Computed values

Formula & Space group & Method & Volume [A^3/atom] & measured \\
\hline
Ta5WAs3 & Pnnm & r²SCAN & 17 & - \\
GaSnTaO6 & P-1 & r2SCAN+rVV10 & 11 & - \\
tetragonal Ag4O(SeO4) & No. 82 & HSE06 & 17 & - \\
tetragonal TiGe3 & No. 139 & r²SCAN & 18 & - \\
cubic Ru3O4 & No. 227 & r²SCAN & 12 & - \\
cubic YMo5 & No. 216 & r²SCAN & 18 & - \\
tetragonal Mn6CrO7 & No. 131 & r2SCAN+U & 13 & - \\
Li5SiP3 & P21/c & HSE06 & 15 & - \\
orthorhombic Ca2LaGaS5 & No. 62 & r²SCAN & 23 & - \\
rhombohedral NiSnO3 & No. 161 & r2SCAN+U & 11 & - \\
rhombohedral NiMoO3 & No. 161 & r2SCAN+U & 11 & - \\
wurtzite BeSe & No. 186 & r²SCAN & 17 & - \\
NdTiTe3 & Pnma & r2SCAN+rVV10 & 29 & - \\
Mg2MnWN4 & Pmma & r²SCAN & 10 & - \\
monoclinic CuSc3O6 & No. 13 & r²SCAN & 11 & - \\
tetragonal MnIr3 & No. 139 & r²SCAN & 14 & - \\
Rh3SbTe5 & Pnma & r2SCAN+rVV10 & 23 & - \\
rhombohedral ordered Bi2Te0.5S2.5 & No. 160 & r2SCAN+rVV10 & 27 & - \\
YNiRuIrPdZn & Pm & r²SCAN & 16 & - \\
rhombohedral ScTh2PN2S & No. 160 & r²SCAN & 20 & - \\
monoclinic Al2V2BO8 & No. 4 & HSE06 & 9 & - \\
MgScTi3V3N8 & Cm & r²SCAN & 10 & - \\
ScHf3N5 & R-3m & r²SCAN & 13 & - \\
monoclinic AuSb2O6 & No. 12 & r2SCAN+rVV10 & 13 & - \\
antiperovskite Mn3ZnN & Pm-3m & r²SCAN & 12 & volume 11.88 Å³/atom (diffraction) \\
Cu3PdSbSe5 & P212121 & r2SCAN+rVV10 & 23 & - \\
tetragonal Tl2Sn2TaO5 & No. 99 & r²SCAN & 18 & - \\
orthorhombic KNiCoSe2 & No. 21 & r²SCAN & 21 & - \\
NaTi(CN2)2 & R-3m & r²SCAN & 12 & - \\
LuScCr4Si4 & P4/mmm & PBEsol & 15 & - \\
triclinic Cu2SnTaTe5 & No. 1 & r2SCAN+rVV10 & 28 & - \\
wurtzite Ge0.5Si0.5 & - & r²SCAN & 21 & - \\